Simulation summary

- YGaF$_{6}$ (No. 225): DFT-HSE06 a-axis length 8.121 Å, theoretical density 3.381 g/cc, average distance from each atom to its closest neighbor 1.926 Å, minimum nearest-neighbour distance 1.891 Å
- TaNbV$_{2}$O$_{10}$ (No. 1), neutral O vacancy (Vac$_\text{O}$) (site 1 of 10), relative to the pure elements, supercell of 28 atoms: DFT-HSE06 formation energy 0.71 eV
- M-YTaO$_{4}$, vanadium substituting for Ta, sublattice concentration 1/4: DFT-HSE06 calculated largest energy gap near the Fermi level 4.392 eV, calculated energy gap between occupied and unoccupied states 4.392 eV; vs measured: undoped YTaO4 (C2/c): band gap 5.0 eV (transmittance)
- Hf$_{3}$IrAl$_{3}$Si$_{2}$ (No. 189): r²SCAN+D3(BJ) volume 16.2 Å3/atom
- CrRu2 (Pnma), (010) surface, 6.0 Å film: DFT-PBEsol average distance from each atom to its closest neighbor 2.416 Å, slab thickness between the outermost nuclei 4.020 Å, minimum nearest-neighbour distance 2.339 Å
- HfAu$_{5}$ (No. 65): DFT-r2SCAN a-axis length 4.396 Å, cell length b 12.09 Å, lattice constant c 4.076 Å, theoretical density 17.84 g/cc, average distance from each atom to its closest neighbor 2.839 Å, minimum nearest-neighbour distance 2.834 Å
- SnSi$_{2}$Ge$_{3}$ (No. 6): DFT-HSE06 calculated largest energy gap near the Fermi level 0.726 eV, calculated energy gap between occupied and unoccupied states 0.726 eV
- PtPdS$_{4}$ (No. 12): HSE06+D3(BJ) calculated electronic band gap 1.07 eV
- MnPtSe$_{2}$S$_{2}$ (No. 10): r²SCAN+rVV10 (remark: not the ground state) theoretical density 6.458 g/cc, average distance from each atom to its closest neighbor 2.404 Å, a-axis length 5.607 Å, cell length b 3.553 Å, lattice constant c 6.093 Å, conventional unit-cell parameter β 90.80 deg
- Ca$_{2}$Pd$_{3}$Sb$_{2}$ (No. 12), (100)-oriented surface, 14.9 Å slab: r²SCAN+SOC (remark: doubtful: it includes the strain energy of another functional's geometry) surface energy per unit area 0.76 J m⁻²
- Hf2ZrMo3N6 (P-62m): DFT-PBEsol volume 10.8 Å3/atom
- Bi$_{4}$Te$_{4}$SO (No. 10): rev-vdW-DF2 (remark: doubtful: the gap is so narrow that the bands may be inverted) hole conductivity effective mass (directional harmonic mean) 0.097 m₀
- Ca2Pd3Zn (R-3m), Zr substituting for Ca, 1 in 8: DFT-r2SCAN substitution energy E$_{sub}$ 1.05 eV
- HfRh$_{6}$Ga (No. 123), neutral O interstitial (O$_\text{i}$), simulation box of 32 atoms: DFT-PBEsol electronic density of states near the Fermi level (within about 0.4 eV) 0.789 states/eV per atom
- Hf$_{4}$ZrS$_{9}$Se (No. 156), neutral Hf vacancy (VHf) (site 2 of 4), relative to the pure elements, supercell of 60 atoms: HSE06+D3(BJ) (remark: doubtful: it includes the strain energy of another functional's geometry) formation energy 7.05 eV
- Nb2WCrC2 (P4mm), neutral C vacancy (next to 1 Cr and 5 Nb), 24-atom cell: DFT-r2SCAN electronic density of states near the Fermi level (within about 0.4 eV) 0.468 states/eV per atom
- MgBeZn$_{2}$Te$_{4}$ (No. 156), (11$\bar{2}$0)-oriented surface, 6.4 Å slab: DFT-PBEsol electron affinity (EA) 3.62 eV
- Sc$_{3}$BiTe$_{2}$ (No. 139), (110)-oriented surface, 8.8 Å slab: DFT-PBEsol surface energy per unit area 0.45 J m⁻²
- TiPt$_{8}$ (No. 139): DFT (LDA) (remark: doubtful: it includes the strain energy of another functional's geometry) formation energy from the elements -0.46 eV/atom
- HgSe (No. 36): PBE0 calculated electronic band gap 0.39 eV; vs measured: HgSe (F-43m): band gap 0.0 eV (zero-gap material)
- Sr$_{3}$Pd$_{7}$In$_{2}$ (No. 12), neutral Pd vacancy (VPd) (6-fold site), simulation box of 36 atoms: DFT-HSE06 electronic density of states near the Fermi level (within about 0.4 eV) 0.356 states/eV per atom
- Sn$_{4}$GeSi$_{7}$ (No. 1), Al substituting for Sn (AlSn) (site 2 of 4), sublattice concentration 1/12: DFT (LDA) (remark: doubtful: it includes the strain energy of another functional's geometry) substitution energy E$_{sub}$ -0.13 eV
- Hf$_{2}$SnSe$_{6}$ (No. 162), free-standing 2D crystal, 3-layer stack: HSE12 calculated electronic band gap 1.00 eV
- PbO (P4/nmm), Re substituting for Pb, 1 in 16: HISS net μ$_{spin}$ per cell 3 Bohr magnetons, largest on-site spin moment 1.444 Bohr magnetons
- Ca$_{5}$MgGa$_{2}$ (No. 69), neutral Ga antisite on the Ca site (GaCa) (14-fold site), relative to the pure elements, supercell of 32 atoms: DFT-HSE06 (remark: doubtful: it includes the strain energy of another functional's geometry) formation energy 0.07 eV
- Hf$_{3}$CoGa$_{3}$ (No. 12), (001)-oriented surface, 12.4 Å slab: PET-OMat-S (machine-learned potential) surface energy per unit area 1.85 J m⁻²
- Au2Cu (P-62m), (10-10) surface, 13.0 Å film: DFT-HSE06 electronic density of states near the Fermi level (within about 0.2 eV) 0.224 states/eV per atom
- Pb$_{5}$Sn$_{3}$S$_{4}$Se$_{4}$ (No. 25), Al substituting for Sn (AlSn) (site 3 of 3), sublattice concentration 1/6: MACE-MPA-0 (machine-learned potential) substitution energy E$_{sub}$ 0.00 eV
- HfZrCN (No. 156), (11$\bar{2}$0)-oriented surface, 4.8 Å slab: DFT-r2SCAN surface energy per unit area 2.98 J m⁻²
- BaCu$_{2}$GaS$_{4}$ (No. 121), neutral Ga antisite on the S site (GaS), relative to the pure elements, supercell of 32 atoms: DFT-HSE06 (remark: doubtful: it includes the strain energy of another functional's geometry) formation energy 0.81 eV
- Ag$_{3}$VSe$_{4}$ (No. 215): SCAN0 calculated largest energy gap near the Fermi level 2.456 eV, calculated energy gap between occupied and unoccupied states 2.456 eV
- CsInBr$_{3}$ (No. 148), (10$\bar{1}$0)-oriented surface, 9.4 Å slab: GAM ionization potential 5.32 eV